Simulation summary

LDA run on cristobalite-type boron arsenate (I-4) finished: calculated smallest direct gap = 5.402 eV
PBEsol run on Ga5InP3As3 (Cm), -0.75% biaxial strain in the (001) plane finished: lattice constant a = 14.62 Å, lattice constant b = 3.935 Å, lattice constant c = 9.533 Å, density = 4.917 g/cm³, mean distance to the nearest neighbour = 2.394 Å, shortest distance from P to its first shell of neighbours = 2.340 Å
r²SCAN+rVV10 run on L12 FePd3 finished: magnetic moment = 1.1 μB per atom; vs expt.: saturation moment per atom = 1.09 μB (experimental moment per formula unit)
PBE run on Ti2AlCuO6 (R3), -3% uniaxial strain along [1-100], other dimensions held finished: lowest optical phonon at the zone centre (negative if imaginary) = 86.87 cm⁻¹
LDA run on Cr2WNbN2 (P4/nmm) finished: density of states within about 0.4 eV of the Fermi level = 0.440 states/eV per atom
SCAN run on AuLiSb (P4/nmm) finished: density of states within about 0.2 eV of the Fermi level = 0.478 states/eV per atom
PBEsol run on wurtzite boron nitride, +2% biaxial strain in the (10-10) plane finished: calculated smallest direct gap = 7.872 eV; vs expt.: BN (hexagonal (h-BN), P63/mmc): smallest direct gap = 6.45 eV (film, doped, 300 K, photocurrent excitation spectroscopy)
PBE run on ordered Ta0.5Nb0.5As0.5P0.5 (Imm2), -0.75% biaxial strain in the (001) plane finished: volume = 17 Å³ per atom
HSE06 run on alpha-silver antimony sulfide (C2/c) finished: calculated band gap = 2.1 eV; vs expt.: band gap = 1.7 eV (miargyrite)
GFN1-xTB (tight binding) run on AlGa5P5Sb (P3m1) (remark: without LO-TO splitting) finished: highest zone-center phonon = 381 cm⁻¹
PBE run on Ag2Hg (I4/mmm) finished: volume = 20 Å³ per atom
PBE+U run on LiMnPO4 (LMP) (Fdd2) (remark: not the ground state) finished: magnetic moment = 0.7 μB per atom